Simulation summary

1. ZrHg (#221), without spin polarization: DFT-r2SCAN formation enthalpy -0.21 eV/atom
2. LaCo4 (I4/mmm): DFT-r2SCAN theoretical density 7.79 g/cc, atomisation energy per atom 4.51 eV/atom, D(EF) 0.671 per eV per atom
3. rubidium cobalt trichloride (RbCoCl₃) (#221): r2SCAN+rVV10 maximum magnetic moment on an individual atom 2.53 Bohr magnetons, saturation magnetic polarisation Js 0.00 T [experiment: RbCoCl3 (P63/mmc): ordered moment = 3.19 μB (for Co, 1.5 K, neutron powder diffraction)]
4. Ni₃Al₃Si₄ (#229): DFT-r2SCAN formation enthalpy -0.34 eV/atom
5. CaTa₂S₄ (#58): DFT-r2SCAN theoretical density 6.35 g/cc, energy relative to competing phases 27 meV/atom, atomisation energy per atom 5.84 eV/atom
6. BaInGe (#194): DFT-r2SCAN theoretical density 5.70 g/cc, energy relative to competing phases 19 meV/atom, atomisation energy per atom 3.40 eV/atom, D(EF) 0.45 per eV per atom
7. RbCoPd₄ (#65): DFT-r2SCAN formation enthalpy 0.17 eV/atom
8. Co₂Be₇Si₂ (#160): DFT-PBE magnetization M 0.00 Bohr magnetons per atom
9. LiGaSiO₄ (#82): DFT-r2SCAN V/N 11.8 Å³/atom [experiment: LiGaSiO4 (R3): volume = 11.64 Å³/atom (diffraction)]
10. RbVF₃ (#194), transition: Néel: r2SCAN+U fit to orders, Monte Carlo T_N (fit to magnetic configurations) 102 K [experiment: RbVF3 (cubic perovskite, Pm-3m): Néel temperature = 130 K]
11. RbLiTeO₃ (#173): DFT-PBE theoretical density 3.62 g/cc, energy relative to competing phases 75 meV/atom, atomisation energy per atom 3.85 eV/atom
12. zincblende zinc(II) selenide: DFT-r2SCAN r2SCAN-calculated ε_inf 6.41 [experiment: electronic permittivity = 5.8]
13. BaZnGeO4 (P63): DFT-HSE06 theoretical smallest valence-to-conduction band separation at the same k-point 4.89 eV, theoretical density 5.03 g/cc, energy relative to competing phases 17 meV/atom
14. SrOsSi (P4/nmm): PBEsol, harmonic PBEsol frequency of the lowest zone-center optical mode (imaginary given as negative) 103 cm-1, ω_max(Γ) (PBEsol, no NAC) 377 cm-1, PBEsol frequency of the softest cell-doubling mode (negative values denote imaginary modes) 25 cm-1, most negative phonon frequency (PBEsol, 0 if no imaginary modes) 0 cm-1, PBEsol highest phonon frequency ω_max 404 cm-1, ⟨ωph⟩ from PBEsol 191 cm-1
15. PoSe₂ (#164): vdW-DF-cx area-normalized exfoliation energy 22.6 meV/Å^2
16. La₃YTe₆ (#167): r2SCAN+rVV10 formation enthalpy -1.77 eV/atom
17. Zr₂Pd₃CuIn₂ (#160): DFT-r2SCAN magnetization M 0.00 Bohr magnetons per atom
18. Ba₂PrBiO₆ (#14): DFT-PBE formation enthalpy -2.32 eV/atom
19. TlPb3 (Pm-3m): DFT-r2SCAN theoretical density 11.15 g/cc, energy relative to competing phases -8 meV/atom, D(EF) 0.44 per eV per atom
20. Ba3Tc3As2O12 (P31m): DFT-r2SCAN V/N 14.4 Å³/atom
21. Mn₂PdPt (#123): DFT-PBE theoretical density 11.69 g/cc, energy relative to competing phases -8 meV/atom, atomisation energy per atom 4.65 eV/atom, D(EF) 0.14 per eV per atom
22. KNa₄BaSb₃ (#123): r2SCAN+rVV10 formation enthalpy -0.68 eV/atom
23. V₄ReGaC₄ (#187): DFT-r2SCAN V/N 10.3 Å³/atom
24. NiFeO(AsO4) (C2/c), transition: Néel: r2SCAN+U fit to orders, Monte Carlo T_N (fit to magnetic configurations) 175 K